Within OFR2, ScAgZnAl (space group F-43m) ((001) plane strained biaxially by +3%) is found to have a volume of 17.0 Å^3/atom.
Within PET-MAD-S 1.6 (machine-learned potential), CsRbHCl (space group R3m) is found to have a volume of 34.6 Å^3/atom.
Within SevenNet-l3i5 (machine-learned potential), CaMgRh2N2 (space group P4/mmm) is found to have a volume of 14.4 Å^3/atom.
Mg2CdZn3O6 (space group P3m1) ((10-10) plane strained biaxially by -0.8%) was studied in MACE-MPA-0 (machine-learned potential), where its volume equals 10.4 Å^3/atom.
Ti4GaSn (space group P-6m2) ((11-20) plane strained biaxially by -4.5%) was studied in r²SCAN, where its volume equals 16.1 Å^3/atom.
ScTa3Zr2 (space group P-62m) was studied in r²SCAN+SOC, where its volume equals 20.5 Å^3/atom.
Within revTPSS, IrGa2 (space group Fm-3m) is found to have a volume of 16.7 Å^3/atom. In the lab, IrGa2 (Cmcm) shows a volume of 15.32 Å³/atom (diffraction).
AgCuMgSnTe4 (space group I-4) (uniaxially strained by -2% along [001]) was studied in r²SCAN, where its volume equals 31.6 Å^3/atom.
Within SevenNet-l3i5 (machine-learned potential), WNbZrSnS8 (space group P-1) is found to have a volume of 22.3 Å^3/atom.
Within PET-OMAD-S (machine-learned potential), LaRh2Si2N (space group I4/mmm) is found to have a volume of 15.6 Å^3/atom.
ordered Cd0.2Hg0.6Zn0.2S (space group R3m) (at p = 0.5 GPa) was studied in r²SCAN+D3(BJ), where its volume equals 24.0 Å^3/atom.
KCuS (space group Cmcm) was studied in r²SCAN, where its volume equals 21.5 Å^3/atom.
CoRhPt4Al6 (space group I4/mmm) was studied in BEEF-vdW, where its volume equals 14.3 Å^3/atom.
In2Al4AsP3Sb2 (space group C2) was studied in PET-OMat-S+D3(BJ) (machine-learned potential), where its volume equals 25.0 Å^3/atom.
Within r²SCAN, Li3AgCl4 (space group I-42m) is found to have a volume of 21.8 Å^3/atom.
Within MACE-MPA-0 (machine-learned potential), ordered Cd0.25Hg0.5Mg0.25S (space group Cm) is found to have a volume of 25.9 Å^3/atom.